Simulation summary

| Formula | Space group | Functional | Average volume per atom [A^3/atom] | lab value |
|---|---|---|---|---|
| GeRh | #62 | DFT (PBE) | 16 | volume = 15.01 Å³/atom (diffraction) |
| MoSSe₄Te₃Ti₃ | #6 | PBE+D3(BJ) | 22 | - |
| Ga₂InN₆Sc₃ | #146 | DFT (PBE) | 14 | - |
| HfSSi | #129 | r2SCAN meta-GGA | 17 | volume = 16.52 Å³/atom (diffraction) |